orthorhombic tungsten monophosphide | DFT (r2SCAN) | cell length a 5.737 angstrom | b lattice parameter 3.267 angstrom | c lattice constant 6.207 angstrom | mass density 12.27 g/cm3 | ⟨dNN⟩ 2.461 angstrom | shortest W–X distance (X in the first shell) 2.461 angstrom; vs observed: a = 5.722, b = 3.243, c = 6.211 Å (MnP-type orthorhombic, 300 K, Pnma setting, powder X-ray diffraction, on the paper's own axes), density = 12.06 g/cm³ (MnP type, direct density measurement)